formula, symmetry, system, functional, remark, mean atomic volume [Å³/atom], lab value
orthorhombic ScHf4Ti, Amm2, -, PET-OMAD-S (machine-learned potential), -, 21, -
tetragonal Mg2BC2, I4/mmm, -, PET-OMat-S (machine-learned potential), -, 12, -
orthorhombic CaAuLi, Imm2, -, BEEF-vdW, -, 24, -
orthorhombic GaAl2N3, Imm2, -, HSE06, -, 11, -
monoclinic ordered Mg0.6Zn0.2Cd0.2, Cm, -, PET-MAD-S 1.6 (machine-learned potential), -, 21, -
rhombohedral TaNiCoCu3, R3m, -, MACE-MPA-0 (machine-learned potential), -, 12, -
hexagonal WSn, P6/mmm, -, PBEsol, -, 21, -
Pb2ZnO3, Immm, -, r2SCAN+rVV10, -, 15, -
PtAu2Zn3, P4/mmm, -, r2SCAN+rVV10, -, 15, -
TaW2Ga, P4/mmm, -, r2SCAN, -, 16, -
monoclinic ScGe2SbSe4S, Cm, -, r2SCAN+rVV10, -, 25, -
cubic Pb7Si, P-43m, -, r2SCAN, -, 39, -
cubic MgTlInZnF6, F-43m, -, AM05+U, -, 13, -
tetragonal RuIrAu2, I-4m2, -, SevenNet-0 (machine-learned potential), -, 16, -
tetragonal In, I4/mmm, [001] axis strained uniaxially by +2%, r2SCAN, -, 26, unstrained In (I4/mmm): volume 25.49 Å³/atom (diffraction)
A15 Ta3Au, Pm-3n, -0.5% isotropic strain within the (001) plane, TM, -, 17, unstrained Ta3Au (Pm-3n): volume 17.78 Å³/atom (diffraction)
tetragonal ordered Sr0.5Ca1.5Ga, P4mm, -, OFR2, -, 31, -
cubic MnFe3, Pm-3m, -, LDA, doubtful, 10, -
rhombohedral Zn3C, R-3m, -, PET-OMat-S (machine-learned potential), -, 15, -
tetragonal BeMgSe2, P-4m2, -, LDA, -, 21, -
Zr2SSeTe2, P3m1, -0.8% uniaxial strain along [11-20], optB88-vdW, -, 28, -
Hg4SSeTe2, I-42m, +1.2% uniaxial strain along [110], r2SCAN, -, 32, -
In4GaSb3As2, R3m, -, PET-MAD-S 1.6 (machine-learned potential), -, 31, -
orthorhombic Pb3CdSeTe3, Amm2, -, PET-OMAD-S (machine-learned potential), -, 31, -